Simulation summary

BaLuPI$_{2}$ in P$\bar{6}$m2 (at 6 GPa) was studied in DFT-r2SCAN, where its hole mass (harmonic mean over directions) equals 0.254 m_e. SbNbO$_{4}$ in P2$_{1}$/c was studied in DFT-PBEsol, where its volume equals 13.5 Å³ per atom. In the lab, SbNbO4 (Pna21) shows a volume of 13.47 Å³/atom (diffraction). Within DFT (LDA), Bi$_{2}$PbHg in P4/mmm is found to have a volume of 27.8 Å³ per atom. Within MACE-MPA-0 (machine-learned potential), NbYN$_{2}$S in P$\bar{6}$m2 (remark: without LO-TO splitting) is found to have a highest zone-center phonon of 684 cm⁻¹. Within DFT-PBEsol, BiCu$_{4}$LiO$_{4}$ in C2 is found to have a bulk modulus of 64 GPa. AlScYN$_{3}$ in I4mm was studied in PET-OMat-S (machine-learned potential), where its volume equals 12.0 Å³ per atom. Within vdW-DF-cx, B-Ta$_{2}$O$_{5}$ (at 2 GPa) is found to have a volume of 11.7 Å³ per atom. Measurements on Ta2O5 (Pmmm) at ambient pressure find a volume of 12.73 Å³/atom (diffraction). Within DFT-PBE, a sheet of HfZr3Se6S2 is found to have an ionization energy of 5.54 eV. CuNiCo in C2 (under biaxial strain of -4.5% in the (010) plane, other dimensions fixed) was studied in AM05, where its magnetic moment equals 0.67 μB per atom. Within GFN1-xTB (tight binding), cubic BN (at 3 GPa) is found to have a hole mass (harmonic mean over directions) of 0.742 m_e. Within PBE+D3(BJ), HgMgSeTe in R3m is found to have a calculated band gap of 0.53 eV. Li4YTaO6 in C2 (+1.6% uniaxial strain along [100]) was studied in SevenNet-0 (machine-learned potential), where its volume equals 10.6 Å³ per atom. Within DFT-PBE, ZnCdCa$_{2}$O$_{4}$ in P4/mmm is found to have a volume of 13.1 Å³ per atom. Within HSE06@PBE, AlGa$_{3}$In$_{2}$N$_{6}$ in Pm (under biaxial strain of +1.5% in the (001) plane, other dimensions fixed) is found to have a calculated smallest direct gap of 1.501 eV. Within DFT-PBE, Pd$_{2}$LaSi$_{2}$ in I4/mmm (under biaxial strain of +1.5% in the (001) plane) is found to have a lattice constant a of 4.369 Å, a lattice constant c of 9.824 Å, a density of 7.225 g/cm³, a mean distance to the nearest neighbour of 2.627 Å, a shortest distance from Si to its first shell of neighbours of 2.406 Å and a longest distance from Si to its first shell of neighbours of 2.518 Å. As measured, unstrained Pd2LaSi2 (ThCr2Si2-type tetragonal, I4/mmm) has a = 4.284, c = 9.862 Å (powder X-ray diffraction). Within DFT-PBE, KBa3Ru2O9 in P63/mmc is found to have a shear modulus (Hill average) of 28.27 GPa, a Young's modulus (Hill average) of 70.71 GPa, an elastic constant C11 of 111.9 GPa, an elastic constant C12 of 47.45 GPa, an elastic constant C13 of 24.48 GPa and an elastic constant C33 of 51.28 GPa. Within MACE-MPA-0 (machine-learned potential), CrTi$_{3}$Zr$_{3}$N$_{7}$ in Cm is found to have a volume of 10.7 Å³ per atom. Hf$_{3}$PbBa$_{2}$O$_{9}$ in P4/mmm (under biaxial strain of -1.5% in the (110) plane) was studied in DFT-PBE, where its strain normal to the (110) plane equals 1.044 %. Within DFT-PBE, Si6GeSn5 in P3m1 (remark: without LO-TO splitting) is found to have a highest zone-center phonon of 443 cm⁻¹. Within DFT-PBEsol, ZnMg$_{4}$O$_{5}$ in I4/m (remark: doubtful) is found to have a hole mass (harmonic mean over directions) of 2.502 m_e. Within MACE-MPA-0 (machine-learned potential), GaScIn$_{2}$O$_{6}$ in P$\bar{6}$m2 is found to have a shear modulus (Hill average) of 63.38 GPa, a Young's modulus (Hill average) of 166.9 GPa, an elastic constant C11 of 240.2 GPa, an elastic constant C12 of 140.6 GPa, an elastic constant C13 of 95.58 GPa and an elastic constant C33 of 228.6 GPa. AlBiO$_{3}$ in R$\bar{3}$c was studied in HSE06@PBE, where its calculated band gap equals 3.62 eV. NbY in Cm (uniaxially strained by -3% along [100]) was studied in DFT-PBE, where its density of states within about 0.2 eV of the Fermi level equals 1.232 states/eV per atom, its energy relative to the unstrained cell equals 3.430 meV/atom and its uniaxial stress, positive in tension equals -1.586 GPa. BaY2MnO5 in Immm, orthorhombic (-1.6% uniaxial strain along [100]) was studied in PET-OMat-S (machine-learned potential), where its energy relative to the unstrained cell equals 2.253 meV/atom and its uniaxial stress, positive in tension equals -3.063 GPa.